PBEsol predicts that VTi3O8 in C2/m has an enthalpy of formation of -2.9 eV/atom. optB88-vdW predicts that a neutral gallium vacancy defect (site 2 of 2) in AlGa4YN6 in Cm (36-atom supercell, referenced to the pure elements) (remark: doubtful: it includes the strain energy of another functional's geometry) has a ΔEf of 7.0 eV. WC gives the (100) facet of AuZr2 in I4/mmm (film 6.6 angstroms in thickness) a density of states within about 0.2 eV of the Fermi energy of 1.183 states/eV per atom. MS2 gives Ca2AsBr in P3m1 a mean atomic volume of 32 Å^3/atom. BLYP predicts that the (111) facet of L12 FeNi3 in Pm-3m (film 8.2 angstroms in thickness) has a density of states within about 0.2 eV of the Fermi energy of 0.833 states/eV per atom, a spin polarization around the Fermi energy of -69.32 % and a maximum local spin moment of 2.908 μ_B. GFN1-xTB (tight binding) gives magnesium replacing silicon (site 2 of 4) in CSi7 in P-4m2 (substituted fraction x = 1/28) a density of states within about 0.4 eV of the Fermi energy of 0.158 states/eV per atom. In the lab, GaSb (F-43m) shows a band gap of 0.81 eV (zincblende, 4 K). HSE06 predicts that zinc-blende GaSb in F-43m has a calculated smallest valence-to-conduction band gap at the same k-point of 0.466 eV. r²SCAN+D3(BJ) predicts that InTiZrN in P-6m2 has a density of states within about 0.4 eV of the Fermi energy of 0.461 states/eV per atom. r2SCAN gives germanium replacing silicon in AlNaSi in P4/nmm (substituted fraction x = 1/8) a density of states within about 0.4 eV of the Fermi energy of 0.107 states/eV per atom. PBE predicts that AlPt3 in I4/mcm has a density of states within about 0.2 eV of the Fermi energy of 0.491 states/eV per atom. HSE06@PBE gives the (11-20) surface of GeSi3 in P3m1 (7.7 Å film, hydrogen-capped) a calculated band-gap energy of 2.3 eV. SCAN gives neutral antisite aluminum on the zinc sublattice in zinc aluminate spinel (28-atom supercell, referenced to the pure elements) (remark: doubtful: it includes the strain energy of another functional's geometry) a ΔEf of 0.0 eV. PBE+D3(BJ) predicts that SnNbS4 in P2/m has a mean atomic volume of 21 Å^3/atom. In experiments on Zn2MgO3 (alloy, P63mc), the band gap is 3.99 eV (film, optical transmission). HSEsol gives a neutral oxygen vacancy defect (site 3 of 6) in Zn2MgO3 in P3m1 (36-site supercell) a calculated maximum gap around the Fermi energy of 2.044 eV and a calculated energy of the lowest unoccupied state relative to the highest occupied state of 2.044 eV. SevenNet-l3i5 (machine-learned potential) predicts that a neutral nitrogen vacancy defect (next to 3 Hf and 3 Zr) in Zr2HfCN2 in P3m1 (24-atom supercell, referenced to the pure elements) has a ΔEf of 3.5 eV. PBE+D3(BJ) predicts that a 2D slab of ordered In0.5Ga0.5S in R3m (2-layer) has an average nearest-neighbour interatomic distance of 2.443 Å, a thickness d from the bottommost to the topmost atom of 12.83 Å and a mean interlayer spacing ⟨d⟩ of 7.895 Å. r2SCAN predicts that the (001) surface of epsilon-Ti2N in P42/mnm (4.6 Å film) has a surface energy per unit area of 2.8 J/m^2. r²SCAN+D3(BJ) predicts that Bi substituting for Hf in HfZrS4 in P2/m (1 in 4) has a lattice parameter a of 5.716 Å, a unit cell dimension b of 3.708 Å, a lattice constant c of 6.423 Å, an average of the 6 shortest interatomic distances from the doping site of 2.755 Å and a change in cell volume per atom of 1.143 %. PBEsol predicts that neutral antisite niobium on the titanium sublattice in NbTiSi4 in Amm2 (30-site supercell) has a density of states within about 0.4 eV of the Fermi energy of 0.415 states/eV per atom. PBE predicts that magnesium replacing lithium (site 2 of 2) in NbTaLi2O6 in R3 (substituted fraction x = 1/8) (remark: doubtful: it includes the strain energy of another functional's geometry) has a ΔE_sub of 0.2 eV. PBE predicts that a neutral antimony vacancy defect in In3P2Sb in P3m1 (24-site supercell) (remark: doubtful) has a total spin magnetic moment of the cell of 0.393 μ_B and a maximum local spin moment of 0.074 μ_B. PBEsol predicts that Sn2Au7Rb4 in R-3m has an enthalpy of formation of -0.3 eV/atom. HSE06@PBE gives the (001) facet of rock-salt sodium bromide in Fm-3m (film 9.1 angstroms in thickness) an ionisation energy of 7.3 eV. MACE-MPA-0 (machine-learned potential) gives LiPtSc2 in Fm-3m a mean atomic volume of 18 Å^3/atom. AM05 gives a neutral Ge vacancy in GeSnO4 in Cmmm (24-atom cell, from the pure elements) (remark: doubtful: it includes the strain energy of another functional's geometry) a ΔEf of 11.6 eV. r2SCAN gives the (010) surface of ZrTiO4 in P21/m (7.7 Å film) an E_vac − E_CBM of 3.5 eV. PW91 gives a sheet of BiSbSe2Te an E_vac − E_CBM of 4.7 eV. PBE predicts that the (010) facet of silver(III) oxide (Ag2O3) in Fdd2 (film 6.5 angstroms in thickness) has an ionisation energy of 6.6 eV. PBE predicts that gallium replacing germanium (site 1 of 2) in SnGe2SiO8 in Cmm2 (substituted fraction x = 1/4) has a ΔE_sub of 0.8 eV. PW91 predicts that AlVN2H in P-6m2 (under +2% of biaxial strain in the (0001) plane (on the ordered crystal's own axes)) has a density of states within about 0.4 eV of the Fermi energy of 0.228 states/eV per atom, a spin polarization around the Fermi energy of -7.85 % and a maximum local spin moment of 0.790 μ_B. PBE0+D3(BJ)-ATM gives the (11-20) facet of ordered ZnSe0.5S0.5 in P3m1 (film 9.7 angstroms in thickness) an E_vac − E_CBM of 2.9 eV. PET-OMAD-S+D3(BJ) (machine-learned potential) predicts that AlGaNP in P3m1 has an arithmetic mean of the Voigt and Reuss shear moduli of 52.02 GPa, a Young's modulus (Voigt–Reuss–Hill average) of 136.4 GPa, a stiffness matrix element C11 of 187.3 GPa, a stiffness matrix element C12 of 80.80 GPa, a stiffness matrix element C13 of 78.44 GPa and a stiffness matrix element C33 of 238.8 GPa.